Simulation summary

monoclinic Sc₂AlGa₃As₆ in Cm, no. 8, pressure: 1.5 GPa | PET-MAD-S 1.6 (machine-learned potential) | volume: 20.0 Å³/atom
BiBr3 in P6322, -4.5% biaxial strain in the (0001) plane | PET-OMat-S+D3(BJ) (machine-learned potential) | volume: 32.2 Å³/atom [experiment: unstrained BiBr3 (C2/m): volume = 36.37 Å³/atom (diffraction)]
tetragonal ReMoO₆ in P4/mmm, no. 123, under biaxial strain of -2% in the (001) plane | LDA | volume: 12.6 Å³/atom
Sr2ZrHfO6 in Pmm2 | GGA-PBE | volume: 14.4 Å³/atom
trigonal Co₂Ag₃Cu₁₁ in P3m1, no. 156, ε_[0001] = -1.6%, uniaxial | MACE-MPA-0 (machine-learned potential) | volume: 13.1 Å³/atom
orthorhombic Eu₂YGe₃Si₂ in Fdd2, no. 43 | PBE+U | volume: 23.6 Å³/atom
tetragonal BaSrMo₂O₆ in P4/mmm, no. 123, under biaxial strain of -3.6% in the (001) plane | GGA-PBE | volume: 12.7 Å³/atom
rhombohedral In₄Ga₃As₇ in R3m, no. 160 | PET-OMat-S (machine-learned potential) | volume: 27.2 Å³/atom